DFT results

Within PBE+D3, Li2Ca4ZnCd (R-3m) is found to have a volume of 27.1 Å³ per atom.
Within HSE06@PBE, A-type La2O3 ((0001) biaxial strain, ε = +2.25%) is found to have a calculated band gap of 5.46 eV. Experimentally, unstrained La2O3 (P-3m1) has a band gap of 5.4 eV.
Within PBEsol, monoclinic In2Ge2O7 (pressurized to 10 GPa) is found to have a volume of 12.1 Å³ per atom. In experiments on In2Ge2O7 (C2/m) at ambient pressure, the volume is 12.73 Å³/atom (300 K, diffraction).
A 2D sheet of PtZrTiS6 was studied in r2SCAN, where its hole mass (harmonic mean over directions) equals 0.460 m_e.
Mg2Ge2N3Cl3 (R3) was studied in PBEsol, where its mean electron mass equals 0.38 electron masses.
Al2ScTaO7 (Cmmm) was studied in PBE, where its mean electron mass equals 0.49 electron masses.
Within rev-vdW-DF2, MnPS3 (C2/m) (-4.5% uniaxial deformation along [100]) is found to have a longest distance from P to its first shell of neighbours of 2.216 Å and a mean transverse strain of 1.001 %.
Within PBE, ordered In1.5Al0.5O3 (R3) (+5.4% [1-100]/[0001] shear strain) (remark: doubtful) is found to have a hole mass (harmonic mean over directions) of 2.504 m_e.
Within PBEsol, HfRuP (P-62m) (-1% biaxial strain in the (11-20) plane) is found to have a volume of 14.4 Å³ per atom.
Within GFN1-xTB (tight binding), SnSi5C6 (R3) (+1.6% biaxial strain in the (0001) plane) is found to have a hole mass (harmonic mean over directions) of 0.931 m_e, an energy relative to the unstrained cell of 8.246 meV/atom and a mean in-plane stress, positive in tension of 6.948 GPa.
hcp Fe was studied in PET-OMat-S (machine-learned potential), where its volume equals 10.2 Å³ per atom. Experimentally, Fe (Im-3m) has a volume of 11.73 Å³/atom (diffraction).
TaWSi4 (Cmmm) (lattice parameters set to VWSi4 values) was studied in PBEsol, where its density of states within about 0.2 eV of the Fermi level equals 0.226 states/eV per atom.
Ru5Ni (P-6m2) (lattice parameters set to Ru5Pt values) was studied in r2SCAN, where its density of states within about 0.2 eV of the Fermi level equals 0.997 states/eV per atom.
InGaAs2 (Pmn21) was studied in PET-OMat-S (machine-learned potential), where its volume equals 26.6 Å³ per atom.
MgZnO2 (P3m1) was studied in TPSS, where its calculated band gap equals 1.93 eV. In experiments on MgZnO2 (alloy, P63mc), the band gap is 4.5 eV (film).
Within r2SCAN+D3(BJ), 1T-TiSe2 (P-3m1) (+1% biaxial strain in the (0001) plane) (remark: without LO-TO splitting) is found to have a top optical phonon of 303 cm⁻¹.
CoNi4Si10 (I4/m) (-2% biaxial strain in the (001) plane) was studied in GFN1-xTB (tight binding), where its energy relative to the unstrained cell equals 0.096 meV/atom and its mean in-plane stress, positive in tension equals 0.780 GPa.
Nb2SnS (Imm2) was studied in PBEsol, where its density of states within about 0.2 eV of the Fermi level equals 0.420 states/eV per atom and its mean Fermi velocity equals 3.425 10⁵ m/s.
Within PET-OMat-S (machine-learned potential), Pb5C3Ge2 (R3m) (pressurized to 2 GPa) is found to have a volume of 23.1 Å³ per atom.
AlBiFe2O6 (R3) was studied in r2SCAN, where its calculated band gap equals 1.31 eV.
SnHfO4 (P-421m) was studied in PBE (remark: without LO-TO splitting), where its top optical phonon equals 748 cm⁻¹.
Cu2InAlO4 (P-3m1) was studied in HSE06, where its calculated band gap equals 1.96 eV.
Within LDA, SbAs (P21/m) (remark: doubtful: it includes the strain energy of another functional's geometry) is found to have an energy relative to the R3m order of 74.75 meV/atom.
Within PBEsol, ordered AlP0.5Sb0.5 (R3m) ((0001) biaxial strain, ε = -1%) is found to have a lattice constant a of 4.065 Å, a lattice constant c of 20.35 Å, a density of 3.535 g/cm³, a mean distance to the nearest neighbour of 2.441 Å, a shortest distance from P to its first shell of neighbours of 2.370 Å and a longest distance from P to its first shell of neighbours of 2.446 Å.